Computed values

At the hybrid DFT (HSE06) level, the strontium beryllium oxide SrBeO$_2$ (space group #152) shows a theoretical band gap of 6.29 eV. According to DFT (r2SCAN), intermetallic MgZrCu$_4$(311) surface (space group #216) has a surface energy of 1.71 J/m². At the r2SCAN with independent particles and HSE06's gap, where absorption reaches 1 per μm level, BaMoO$_3$F$_2$ (space group #2) (gap: HSE06, wavelength: 204, thickness: 500) (remark: by direct transitions alone, 0.10 eV above the indirect gap) shows a photon energy at which absorption reaches 1 per μm of 5.57 eV. At the r2SCAN+rVV10 level, NbAsS5 (space group C2/m) shows a largest atomic moment of 0.26 μB, a magnetisation of 0.00 T and a lead of parallel spins over the best other order of -5 meV per magnetic atom. At the DFT (r2SCAN) level, the (210) face of vanadium nickel boride VNiB (space group #62) (no spin) shows a surface energy of 3.03 J/m². According to DD-RSH-CAM with spin-orbit coupling, BaTe$_2$O$_7$ (space group #13) has a theoretical excess of the least direct gap over the band gap by DD-RSH-CAM of 0.05 eV. At the DFT (r2SCAN) level, the calcium iron arsenide CaFeAs$_2$ (space group #11) shows a largest atomic moment of 2.86 μB, a magnetisation of 0.00 T and a lead of parallel spins over the best other order of -238 meV per magnetic atom. According to DFT (r2SCAN), Ba4Zn3Fe2Si3O16 (space group P21) has a volume of 14.8 Å³ per atom. According to r2SCAN+U, the cesium copper oxide Cs$_3$Cu$_2$O$_5$ (space group #63) has a volume of 25.3 Å³ per atom. At the r2SCAN+rVV10 level, Ti$_2$(CN$_2$)N$_2$ (space group #12) shows a net magnetic moment of 0.00 μB per atom. At the DFT (r2SCAN) level, intermetallic HfNbNi$_2$ (space group #6) shows a states at Fermi level of 0.79 per eV per atom. At the DFT (r2SCAN) level, LiMgSc$_5$V$_2$N$_8$ (space group #156) shows a density of 4.37 g/cm³, an energy above competing phases of 95 meV/atom and a cohesive energy of 5.84 eV/atom. According to DFT (r2SCAN), the cerium europium erbium nitride Ce$_3$EuErN$_5$ (space group #2) has a formation energy of -1.69 eV per atom. According to r2SCAN+U, corundum-type Co$_2$O$_3$ has a volume of 8.5 Å³ per atom. At the DFT (r2SCAN) level, BiMn3O6 (space group P-1) shows a net magnetic moment of 0.00 μB per atom. At the r2SCAN+rVV10 level, LaScC2 (space group I-4) shows a volume of 16.8 Å³ per atom. According to DFT (r2SCAN), intermetallic VWCr$_2$ (space group #164) has a density of 10.12 g/cm³, an energy above competing phases of 19 meV/atom, a cohesive energy of 4.93 eV/atom and a states at Fermi level of 0.40 per eV per atom. According to DFT (r2SCAN), the lithium aluminum hydride LiAlH$_4$ (space group #60) has a bulk modulus of 48 GPa. At the r2SCAN+rVV10 level, Ca$_7$Cd$_{25}$Al$_{16}$As$_{16}$S$_{32}$ (space group #160) shows a shear modulus of 21 GPa and a Young's modulus of 58 GPa. According to DFT (r2SCAN), intermetallic FeIr (space group #221) has a volume of 13.4 Å³ per atom. At the r2SCAN+U level, the chromium fluoride CrF (space group #62) shows a density of 4.15 g/cm³ and an energy above competing phases of 401 meV/atom. At the DFT (r2SCAN) level, Cr3Ru2Al8 (space group I-43m) shows a largest atomic moment of 2.98 μB, a magnetisation of 0.00 T, a size of the spin polarisation at Fermi level of 0.00 % and a lead of parallel spins over the best other order of -205.4 meV per magnetic atom. According to r2SCAN+rVV10, TeF$_4$ (space group #19) has a density of 4.78 g/cm³, an energy above competing phases of -196 meV/atom and a cohesive energy of 3.48 eV/atom. As measured, it has a density of 4.22 g/cm³ (orthorhombic, single crystal, pycnometry). According to r2SCAN+rVV10, cristobalite-type PON (space group #24) has a formation energy of -1.32 eV per atom. Experiment gives PON (alloy, I-42d) a formation enthalpy of -371.7 kJ/mol (298 K, high-temperature solution calorimetry in sodium molybdate melt).